First-principles data

At the r2SCAN+SOC level, CuMoTi6 (space group I4/mmm) shows a calculated band gap of 0.0 eV.
According to HISS, Fe3B (space group I-42m) (-3% biaxial strain in the (001) plane) has a calculated band gap of 0.0 eV.
According to HSE12, Cr4InNiSe8 (space group F-43m) (remark: doubtful) has a calculated band gap of 0.0 eV.
At the rSCAN level, RhV2 (space group I4/mmm) shows a calculated band gap of 0.0 eV.
According to DD-RSH-CAM, A-type lutetium oxide has a calculated band gap of 6.7 eV. Measurements on Lu2O3 (Ia-3) find a band gap of 5.79 eV (optical spectra).
According to DD-RSH-CAM, Br2ClHRb4 (space group P2/m) has a calculated band gap of 6.5 eV.
At the HLE17 level, ordered Cs0.5Rb0.5O (space group C2/c) shows a calculated band gap of 3.4 eV.
According to evGW@r2SCAN, Rb2S4Sn2Sr (space group C2/m) ((001) plane strained biaxially by +2%, remaining dimensions unchanged) has a calculated band gap of 2.1 eV.
At the evGW0@r2SCAN level, weberite-type La3NbO7 (space group Pnma) shows a calculated band gap of 5.1 eV. In the lab, La3NbO7 (phase not stated) shows a band gap of 3.9 eV (powder).
According to HSE06, Rb2ZnGeSe4 (space group I-42m) has a calculated band gap of 2.8 eV.
According to HSE06, Au3SbSr4 (space group I4/mmm) (biaxially strained by -1% in the (001) plane) has a calculated band gap of 0.0 eV.
At the HSE06 level, tritin tetroxide (space group P21/c) shows a calculated band gap of 2.5 eV. Experimentally, Sn3O4 (P21/c) has a band gap of 2.46 eV (powder, nanostructure, UV-vis diffuse reflectance).
At the GW (G0W0@r2SCAN) level, gahnite (zinc aluminate) (biaxially strained by +2.4% in the (111) plane) shows a calculated band gap of 6.3 eV.
According to HSE06, Ca2LiZn3Al4 (space group P-4m2) has a calculated band gap of 0.0 eV.
At the PBEsol level, CoH6Rb3 (space group Fm-3m) ((111) plane strained biaxially by +2.4%, remaining dimensions unchanged) shows a calculated band gap of 1.8 eV.
According to ωB97X, AlGaO7Zn4 (space group P63/mmc) has a calculated band gap of 8.2 eV.